First-principles data

CaLaRu2Sn2 [P4mm, #99] was studied in r2SCAN, where its states at the Fermi level equals 0.59 per eV per atom.
Sr2CaRuO6 [I4/m, #87] was studied in r2SCAN, where its volume equals 13.5 Å³/atom.
Within r2SCAN, CoNi [Pmma, #51] is found to have a site moments (Co) of 2.04 μB and a site moments (Ni) of 0.80 μB. In experiments on CoNi (alloy, Fm-3m), the ordered moment is 1.8 μB (for Co, neutron diffuse scattering). In experiments on CoNi (Fm-3m), the ordered moment is 0.6 μB (for Ni, neutron diffraction).
CoIr2Se6 [Pnnm, #58] was studied in r2SCAN, where its theoretical band gap equals 0.00 eV.